Calculated properties

With PBEsol, we obtain for WMoRu in P4/nmm a cell volume per atom of 15 Å³/atom.

Calculations on In₂GaSb₃ in P3m1 with LDA yield a cell volume per atom of 31 Å³/atom.

With SOGGA, we obtain for WRu₂Ni in P4/mmm a formation energy of 0.0 eV atom⁻¹.

With PBEsol, we obtain for BaHfAs₂O₈ in C2/m a Debye temperature from elastic constants of 330.7 K.

With rMS-RPBEl, we obtain for PtMoTe₄ in P6̄m2 (remark: doubtful: it includes the strain energy of another functional's geometry) a formation energy of -0.2 eV atom⁻¹.

Calculations on AuGaSe2 in R-3m with PET-OMat-S (machine-learned potential) yield a lowest optical phonon frequency at Γ (imaginary shown as negative) of 40.11 cm^-1.

Calculations on LiNbO3-type zinc metastannate (+2.25% uniaxial deformation along [0001]) with PBEsol (remark: without LO-TO splitting) yield a highest Γ-point phonon frequency of 659 cm^-1.

Calculations on B2 VRu in Pm3̄m with PBEsol+DMFT yield a maximum PM-phase persistent d-shell moment of 0.453 Bohr magnetons, a max. d-shell μ_inst of 1.889 Bohr magnetons and a quasiparticle mass enhancement factor m*/mb of 1.384.

Calculations on Bi₂TaNbO₈ in P2 with r²SCAN yield a formation energy of -2.3 eV atom⁻¹.

Calculations on FrYSe₂ in R3̄m with PET-MAD-S 1.6 (machine-learned potential) yield a cell volume per atom of 34 Å³/atom.

Calculations on Ti4Zr4Bi3Sb in Amm2 with r²SCAN yield a formation energy of -0.3 eV atom⁻¹.

Calculations on HfTiCN in Pmma with WC yield a mean density of states in a window of roughly ±0.2 eV centred on EF of 0.428 states/eV per atom.

With rev-vdW-DF2, we obtain for BeZnI₃Br in P1 (remark: doubtful: it includes the strain energy of another functional's geometry) a formation energy of -0.9 eV atom⁻¹.

Measurements on PbS (Fm-3m) at ambient pressure find a refractive index of 4.1 (bulk). Measurements on PbS (cubic, Fm-3m) at ambient pressure find an electronic permittivity of 17. With HLE16, we obtain for PbS in P21/m (at 3 GPa) a mean electronic dielectric constant ε∞ of 7.590 and a polarization-averaged long-wavelength refractive index of 2.755.

Calculations on CuZn2GaTe4 in I-42m (+1.6% biaxial strain in the (100) plane, other dimensions held) with MACE-MPA-0 (machine-learned potential) (remark: without LO-TO splitting) yield a highest Γ-point phonon frequency of 176 cm^-1.

Experiment gives unstrained ScSi (Cmcm) a band gap of 0 eV (metallic, no gap). Calculations on CrB-type scandium monosilicide (-1% uniaxial deformation along [010]) with HSE06 yield a calculated energy gap of 0.0 eV.

Calculations on Mg2Hg2S3Se in R3m (-3% biaxial strain in the (11-20) plane, other dimensions held) with PBEsol yield an energy relative to the unstrained structure of 17.74 meV per atom and a mean in-plane normal stress in the tension-positive convention of -4.029 GPa.

Calculations on SrLuPt₂Ga₂ in P3̄m1 with r2SCAN+SOC yield a cell volume per atom of 21 Å³/atom.

Calculations on HfSe2Cl2 in P-1 with PET-OMAD-S+D3(BJ) (machine-learned potential) yield a cell volume per atom of 23 Å³/atom.

Calculations on Hf₃Ru₂Pt in P4/mmm with r²SCAN yield a lowest optical phonon frequency at Γ (imaginary shown as negative) of 57.48 cm^-1.

Calculations on CuInSnTe₃Se in P1 with AM05 yield a calculated lowest direct bandgap of 0.361 eV.

Measurements on PtS2 (P-3m1) find a volume of 18.26 Å³/atom (diffraction). With r2SCAN+rVV10, we obtain for PtS2 in P63mc a cell volume per atom of 19 Å³/atom.

With rev-vdW-DF2, we obtain for RbKAu₂SeS in Amm2 ((001) plane strained biaxially by -0.5%) a calculated lowest direct bandgap of 2.022 eV.

With r2SCAN+D3(BJ), we obtain for C2I4S2 in P21/c a calculated lowest direct bandgap of 1.773 eV.